compound & space group & case & theory & remark & result & measured \\
\hline
(110) tetragonal TaHfC$_2$ surface & P4/mmm & 6.8 Å thick film & optB88-vdW & - & density of states within about 0.2 eV of the Fermi energy 0.273 states/eV per atom & - \\
Y$_6$I$_5$Cl & - & two-dimensional structure & r2SCAN meta-GGA & - & density of states within about 0.4 eV of the Fermi energy 1.101 states/eV per atom & - \\
(100) orthorhombic AlGa$_4$P$_5$ surface & Imm2 & 5.8 Å thick film & revPBE & - & ionization potential 5.43 eV & - \\
TaNbN2 & Pmc21 & (010) surface, 17.2 Å film & PET-OMat-S (machine-learned potential) & - & E$_{surf}$ 0.95 J/m^2 & - \\
(100) monoclinic Mn$_2$SiGe surface & P2$_1$ & 9.2 Å thick film & DFT (PBE) & - & WF 4.29 eV & - \\
(10$\bar{1}$1) trigonal tellurium surface & - & 11.6 Å thick film & DFT-LDA & - & WF 4.79 eV & Te (P3121): work function 4.7 eV (polycrystal, preferred literature value) \\
(10$\bar{1}$0) rhombohedral NbHfC$_2$ surface & R$\bar{3}$m & 3.7 Å thick film & r2SCAN meta-GGA & doubtful: it includes the strain energy of another functional's geometry & E$_{surf}$ 2.96 J/m^2 & - \\
Al$_3$BN$_4$ & - & two-dimensional structure & revPBE & - & highest Γ-point phonon frequency of the simulation cell 1029 cm^-1 & - \\
ZnSnO3 & P-1 & Ta substituting for Sn, 1 in 6 & DFT (PBE) & - & computed maximum gap around the Fermi energy 0.841 eV; computed E$_{LUMO}$ − E$_{HOMO}$ 0.000 eV & ZnSnO3 (phase not stated): band gap 3.5 eV (1e+20 carriers per cm³) \\
PbSn3O4 & Pmm2 & sheet, 2 layers & PBE+D3(BJ) & doubtful & electron affinity (EA) 3.79 eV & - \\
Ni6Sn2BiSb & Pmm2 & - & DFT (PBE) & - & computed band-gap energy 0.00 eV & - \\
monoclinic VHfSe$_4$ & P2/m & - & r²SCAN+rVV10 & - & total magnetic moment per atom 0.19 μB per atom & - \\
LiCuO & Cmme & neutral Li-on-Cu antisite, 24-atom cell, from the pure elements & r²SCAN+D3(BJ) & doubtful: it includes the strain energy of another functional's geometry & formation enthalpy -1.73 eV & - \\
zinc-blende GaP & F-43m & (110) surface, 9.6 Å film & revPBE & - & ionization potential 5.22 eV & ionisation energy 6.01 eV ((110) face) \\
In2Ga2AlP5 & R3m & (11-20) surface, 6.0 Å film & r2SCAN meta-GGA & - & mean nearest-neighbor separation 2.391 Å; vertical distance between the film's topmost and bottommost nuclei 4.693 Å; separation of the closest pair of atoms 2.312 Å & - \\
(11$\bar{2}$0) trigonal GeSi$_5$ surface & P3m1 & 7.8-Å-thick slab passivated with hydrogen & DFT (PBE) & - & ionization potential 4.71 eV & - \\